RPBE gives BaSrHf2O6 (space group P4/mmm) (-1.6% biaxial strain in the (110) plane) a theoretical E$_{g}$ of 3.62 eV.

PBE predicts that ZrSiO4 (space group P-4m2) has an average volume per atom of 10.6 Å³/atom. Experiment gives ZrSiO4 (I41/amd) a volume of 10.90 Å³/atom (diffraction).

PBEsol predicts that tetragonal PbSi$_{2}$Ge$_{3}$ (space group I$\bar{4}$m2) (cell parameters taken from SnSi$_{2}$Ge$_{3}$) has a lowest optical-branch frequency at the BZ center (negative for an imaginary mode) of 36.78 cm-1.

PBE gives tetragonal ordered Mg$_{0.75}$Cd$_{0.125}$Zn$_{0.125}$O (space group P4/mmm) a cell length a of 4.364 Å, a lattice constant c of 8.680 Å, a D$_{calc}$ of 4.537 g/cm3, an average nearest-neighbor distance ⟨d$_{NN}$⟩ of 2.121 Å, a shortest O–neighbor distance in the first coordination shell of 2.022 Å and a longest O bond length in the first coordination shell of 2.318 Å.

GW (G0W0 from PBE) gives In3AlN4 (space group P3m1) a theoretical smallest valence-to-conduction band gap at the same k-point of 0.730 eV.

PBE+D3(BJ) predicts that trigonal ordered PtS$_{0.5}$Se$_{1.5}$ (space group P3m1) has an average volume per atom of 19.1 Å³/atom.

BLYP predicts that CuO (space group P42/mnm) (remark: without LO-TO splitting) has a highest phonon wavenumber at q = 0 (without LO–TO splitting) of 486 cm-1. Experimentally, CuO (monoclinic (tenorite), C2/c) has a highest zone-centre phonon of 625 cm⁻¹ (powder, 300 K, Raman spectroscopy).

LDA predicts that AgTaO3 (space group Pm-3m) (-1% biaxial strain in the (001) plane) has an average volume per atom of 11.8 Å³/atom. Experiment gives unstrained AgTaO3 (R3c) a volume of 12.10 Å³/atom (diffraction).